DFT results

compound; symmetry; system; functional; remark; result; measured
Mg4LaAg; P4/mmm; -; r2SCAN; without LO-TO splitting; highest optical phonon frequency at Γ 250 cm⁻¹; -
AgIn2S3I; Cm; -; HSE06; -; V/N 28.9 A^3/atom; -
wurtzite MgO; P63mc; -; PBEsol; -; calculated E_gap 3.36 eV; MgO (Fm-3m): band gap 7.6 eV
Ba3Sc2Cu2O5S2; I4/mmm; -1.5% uniaxial strain along [001]; evGW@r²SCAN; -; calculated smallest direct gap 3.183 eV; unstrained Ba3Sc2Cu2O5S2 (I4/mmm): band gap 3.24 eV (powder, diffuse reflectance)
Ti2MoPd; P4/mmm; -; PBEsol; -; Debye temperature derived from elastic moduli 356.6 K; -
SrIn2P2; R-3m; -; PET-OMat-S+D3(BJ) (machine-learned potential); -; "elastic tensor component C44 18.23 GPa; Poisson's ratio (Voigt–Reuss–Hill average) 0.292; vL (polycrystal) 4.303 km s⁻¹; speed of sound (shear waves, polycrystal) 2.332 km s⁻¹; Debye temperature derived from elastic moduli 262.0 K"; -
NaAgN2O6; R-3; -; HSE06; -; "ρ 3.207 g/cc; mean nearest-neighbour distance 1.491 Å; lattice parameter a 5.168 Å; unit-cell edge length c 17.12 Å; mean separation ⟨d⟩ between sodium and its 6 closest neighbors 2.401 Å; mean separation ⟨d⟩ between silver and its 6 closest neighbors 2.517 Å"; -
TiMnCoSn; F-43m; biaxial ε∥ = +3%, (001) plane; HSE06; without LO-TO splitting; highest optical phonon frequency at Γ 288 cm⁻¹; -
SrPt2Zn3; P6/mmm; -; HSE06; -; density of states N(E) averaged over approximately EF ± 0.2 eV 0.319 states/eV per atom; -
Pd4CuIn; P3m1; on the lattice of Ag4CuIn; HSEsol; -; "density of states N(E) averaged over approximately EF ± 0.2 eV 0.510 states/eV per atom; spin polarisation of the electronic states near the Fermi level -36.13 %; largest single-site spin moment (m_max) 0.461 Bohr magnetons"; -
BaNbNiAs2; I-4m2; -; PBEsol; without LO-TO splitting; highest optical phonon frequency at Γ 286 cm⁻¹; -
HfZr3Cl8; R3m; -; r²SCAN+D3(BJ); -; average electron effective mass 0.73 m₀; -
LaY3Pd4O10; Pm; biaxial ε∥ = +2.4%, (001) plane; PBE0; -; calculated E_gap 3.49 eV; -
HgInPSe; R3m; -; B3LYP; -; calculated E_gap 0.66 eV; -
AuAl; P-6m2; -; HSE12s; -; calculated E_gap 0.00 eV; AuAl (monoclinic B31, P21/m): band gap 0 eV (metallic, no gap)
ScTlSnBr6; P312; uniaxially strained by +1.5% along [1-100], zero transverse strain; SCAN0; -; calculated E_gap 4.52 eV; -
ZrZnSn2; P4/mmm; lattice parameters set to ZrZnAl2 values; r2SCAN; -; "mean nearest-neighbour distance 2.863 Å; mean Sn-site bond distance (CN = 12) 2.870 Å"; -
Cd2ZnS2Te; P3m1; -; PET-OMAD-S (machine-learned potential); -; bulk modulus 54 GPa; -
CrCu3TeSe3; R3m; -; PBEsol; -; V/N 21.8 A^3/atom; -
CaNbB4; P6/mmm; -; r²SCAN+SOC; -; V/N 10.4 A^3/atom; -
KInS; P21/m; -; PBEsol+D3(BJ); doubtful: it relaxed to a cell whose proportions differ from the given one's by over 8%; V/N 26.2 A^3/atom; -
ZrSi3C4; P-4m2; -; PBEsol; doubtful: the cell is unstable against strain in DFT; "elastic tensor component C11 403.0 GPa; elastic tensor component C12 41.16 GPa; elastic tensor component C13 131.8 GPa; elastic tensor component C33 330.4 GPa; elastic tensor component C44 -61.15 GPa"; -
GaZn2Ge; R3m; lattice parameters set to GaAl2Ge values; PBEsol; -; "ρ0λ within the basal plane 9.190 10⁻¹⁶ Ω m²; bulk resistivity × MFP, c direction 5.961 10⁻¹⁶ Ω m²"; -
MoAu3; P63/mmc; -; PBEsol; -; formation enthalpy 0.35 eV atom⁻¹; -